Calculated properties

| crystal | space group | system | method | remark | result | lab value |
|---|---|---|---|---|---|---|
| BaSnHfTiO6 | F-43m | - | HSE06 | - | calculated energy band gap 3.52 eV | - |
| VOF3 | P21/c, no. 14 | +1.5% biaxial strain in the (010) plane | HSEsol | - | calculated energy band gap 5.16 eV | - |
| AgCu3V2F12 | Cmmm | - | PBE+U | - | magnetic moment 0.11 μB per atom | - |
| HfCo2 | Fd-3m, no. 227 | -1.5% biaxial strain in the (001) plane | PBEsol | - | DOS near EF (about ±0.2 eV) 1.323 states/eV per atom; spin polarisation of the electronic states near the Fermi level -0.02 %; largest local magnetic moment (spin contribution) 0.237 Bohr magnetons; energy relative to the unstrained structure 6.705 meV per atom; ⟨σ∥⟩ (tension positive) -5.316 GPa | - |
| hcp Ni | P63/mmc | spins alternating (11-20) planes | PBE | doubtful | DOS near EF (about ±0.4 eV) 2.243 states/eV per atom | - |
| MoWSb2 | P-3m1 | - | r2SCAN | - | magnetic moment 0.00 μB per atom | - |
| beta-quartz SiO2 | - | -2% biaxial strain in the (0001) plane | PBE | - | energy relative to the unstrained structure 5.333 meV per atom; ⟨σ∥⟩ (tension positive) -2.868 GPa | - |
| Ti4PtNi3Si4 | Pm | +2.4% biaxial strain in the (001) plane | r2SCAN | - | energy relative to the unstrained structure 15.84 meV per atom; ⟨σ∥⟩ (tension positive) 7.591 GPa | - |
| InBAsBi | R3m, no. 160 | on the lattice of InBAsSb | PBE+D3(BJ) | - | calculated energy band gap 0.00 eV | - |
| ZrSSe | C2/m | -0.75% uniaxial strain along [010] | GLLB-SC | - | calculated smallest direct gap 1.179 eV | - |
| hexagonal CsCrCl3 | P63/mmc, no. 194 | no spin | PBE | - | mean atomic volume 27.0 Å³ per atom | CsCrCl3 (P63mc): volume 28.38 Å³/atom (diffraction) |
| InAlO3 | P63/mmc, no. 194 | at 3 GPa | PBEsol | - | calculated smallest direct gap 2.711 eV | - |
| ordered Ti0.8Zr0.2N | R-3m, no. 166 | at 6 GPa | PBE | - | DOS near EF (about ±0.2 eV) 0.398 states/eV per atom | - |
| Ga5SbN4As2 | P3m1, no. 156 | on the lattice of Ga5AlN4As2 | r2SCAN | - | avg. NN distance rNN 2.054 Å; average first-shell bond length around the Sb site 2.400 Å | - |
| rock-salt NaI | - | - | PBEsol | - | average ε∞ 3.478; orientationally averaged refractive index in the long-wavelength limit 1.865; ne − no 0.000 | electronic permittivity 2.9 (square of refractive index), refractive index 1.85 (single crystal) |
| cubic double perovskite Ba2BiSbO6 | - | +2.4% biaxial strain in the (001) plane, other dimensions held | PBE | - | hole effective mass mh* harmonically averaged over directions 0.689 m0; energy relative to the unstrained structure 14.96 meV per atom; ⟨σ∥⟩ (tension positive) 6.064 GPa | - |
| TiNbO4 | I-4m2, no. 119 | +0.8% uniaxial strain along [110] | r2SCAN | - | DOS near EF (about ±0.2 eV) 0.421 states/eV per atom; spin polarisation of the electronic states near the Fermi level 78.16 %; largest local magnetic moment (spin contribution) 0.506 Bohr magnetons; energy relative to the unstrained structure 0.288 meV per atom; σ (uniaxial, tension positive) 0.988 GPa | - |
| TiSnO4 | I-4m2 | - | PBE | - | mean atomic volume 13.1 Å³ per atom | - |
| Ti6CoCu | P-6m2, no. 187 | - | WC | - | magnetic moment 0.00 μB per atom | - |
| Sc2Ge2Te5 | P-3m1, no. 164 | -1% uniaxial strain along [1-100] | PBEsol0 | - | calculated smallest direct gap 1.674 eV | - |
| In5GaAs6 | P-4m2, no. 115 | - | MACE-MPA-0 (machine-learned potential) | without LO-TO splitting | highest optical phonon frequency at Γ 225 cm⁻¹ | - |
| orthorhombic Cu2GeSe3 | Imm2 | -1.5% biaxial strain in the (001) plane | PBE | - | mean atomic volume 22.2 Å³ per atom | unstrained Cu2GeSe3 (Cc): volume 21.48 Å³/atom (293 K, diffraction) |
| RuCo | Cmmm, no. 65 | - | PBE | - | heat of formation 0.38 eV/atom | - |
| BaBiO2Br | I4mm, no. 107 | -2% uniaxial strain along [110] | PBEsol+D3(BJ) | - | mean atomic volume 21.1 Å³ per atom | - |